Simulation summary

With r2SCAN meta-GGA, we obtain for Al1 B1 In2 N4 (I-4) ((001) plane strained biaxially by +2%) an energy relative to the unstrained structure of 6.715 meV atom⁻¹ and a mean biaxial stress (tension positive) of 4.688 GPa.
With PBE+D3(BJ), we obtain for S1 Se2 Te1 Ti2 (P3m1) (under an applied pressure of 8 GPa) a cell length a of 3.318 Å, a c of 11.84 Å, a crystallographic density D_x of 6.082 g cm⁻³, a mean nearest-neighbour (NN) spacing of 2.498 Å, a shortest S nearest-neighbour distance of 2.373 Å and a maximum distance from S to its first-shell neighbors of 2.373 Å.
With DFT (PBEsol), we obtain for GeSi2S6 (C222) a computed bandgap of 1.16 eV.
With DFT (PBE), we obtain for Li2 Nb1 O6 Ta1 (R-3) ((0001)-plane biaxial strain: +3%, cell clamped out of plane) (remark: without LO-TO splitting) a highest Γ-point phonon frequency of 840 cm^-1.
With DFT (PBE), we obtain for Hf1 Ti3 (Imm2) (+2.4% [100] uniaxial strain, lateral dimensions fixed) a computed bandgap of 0.00 eV.
Calculations on Ga4 P3 Sb1 (Amm2) (+1.5% [100] uniaxial strain, lateral dimensions fixed) with DFT (PBE) yield a mean nearest-neighbour (NN) spacing of 2.429 Å, a shortest P nearest-neighbour distance of 2.375 Å and a maximum distance from P to its first-shell neighbors of 2.484 Å.
Calculations on Ag1 Al3 (Pm-3m) with MACE-MPA-0 (machine-learned potential) yield a mean atomic volume of 16.7 Å^3/atom.
Calculations on Al1 In3 P4 (Cm) with PBE+D3(BJ) yield a computed min. direct gap of 1.221 eV. As measured, Al1 In3 P4 (alloy, P63mc) has a band gap of 2.05 eV (nanostructure, 300 K, cathodoluminescence).
Calculations on In5 P4 Sb1 (I-4) with MACE-MPA-0 (machine-learned potential) yield a c44 of 34.72 GPa, an isotropic Poisson ratio (VRH) of 0.319, a H_V (empirical estimate) of 3.824 GPa, a polycrystalline longitudinal sound velocity of 4.441 km s⁻¹, a v_t (polycrystal) of 2.289 km s⁻¹ and a Debye temperature (elastic) of 250.8 K.
Calculations on Ag5 Al1 Sc2 (R-3m) (under uniaxial strain of -3% in the [11-20] direction) with DFT (PBE) yield a c of 23.10 Å, a crystallographic density D_x of 7.423 g cm⁻³, a mean nearest-neighbour (NN) spacing of 2.839 Å, a shortest Sc nearest-neighbour distance of 2.844 Å, a maximum distance from Sc to its first-shell neighbors of 3.509 Å and a mean strain normal to the load axis of 1.508 %.
With PET-MAD-S 1.6 (machine-learned potential), we obtain for CsAsTe2 (P4/mbm) a minimum optical phonon frequency ω_min at the Γ point (imaginary modes negative) of -112.8 cm^-1.
With DFT (PBEsol), we obtain for ZrVN2 (P-3m1) a polycrystalline longitudinal sound velocity of 8.426 km s⁻¹, a v_t (polycrystal) of 4.909 km s⁻¹ and a Debye temperature (elastic) of 745.5 K.
With DFT (PBE), we obtain for Al1 Ga5 N6 (P31m) (under uniaxial strain of -1% in the [11-20] direction) a computed bandgap of 2.07 eV.
With DFT (PBE), we obtain for In3 O6 Sc1 (R3) a bulk elastic modulus of 157 GPa.
Calculations on diopside (CaMgSi2O6) (under uniaxial strain of +0.75% in the [010] direction) with DFT (PBE) yield a computed min. direct gap of 4.973 eV.
With PET-OMat-S (machine-learned potential), we obtain for c-BAs (under +3.38% shear between [001] and [110]) a minimum optical phonon frequency ω_min at the Γ point (imaginary modes negative) of 672.8 cm^-1.